compound	symmetry	system	experiment	method	remark	result
tetragonal HfZrO4	P-4m2	under 6 GPa pressure	-	GW (G0W0@PBE)	-	calculated band gap E_g 5.92 eV
CsCl-type AgZn	-	(001) in-plane biaxial strain of -2.25%, no out-of-plane cell relaxation	-	r2SCAN	doubtful	strain-induced change in total energy 12.59 meV atom⁻¹
CsCl-type NiAl	-	under biaxial strain of +1.5% in the (001) plane	unstrained NiAl (Pm-3m): volume 11.96 Å³/atom (diffraction)	MACE-MPA-0 (machine-learned potential)	-	atomic volume 12.1 A^3/atom
NiBi2Te4	-	sheet	-	HSE06	-	calculated band gap E_g 0.00 eV
CCTO (CaCu3Ti4O12)	-	-	ordered moment 0.796 μB (for Cu, 2 K, four-circle neutron diffraction)	PBEsol	-	largest local spin magnetic moment μ_spin 0.510 Bohr magnetons
cubic K2SiF6	-	uniaxial strain ∥ [001]: +0.8%	unstrained K2SiF6 (Fm-3m): optical gap 9.6 eV (powder, 7.3 K, exciton peak in synchrotron VUV luminescence excitation spectrum)	PBE	-	calculated band gap E_g 7.17 eV
γ-Ge3N4	-	(111) in-plane biaxial strain of +2%, no out-of-plane cell relaxation	-	PBE+D3(BJ)	-	calculated band gap E_g 1.77 eV
monoclinic Y6InGaN8	C2/m	-	-	LDA	-	calculated direct band gap 0.822 eV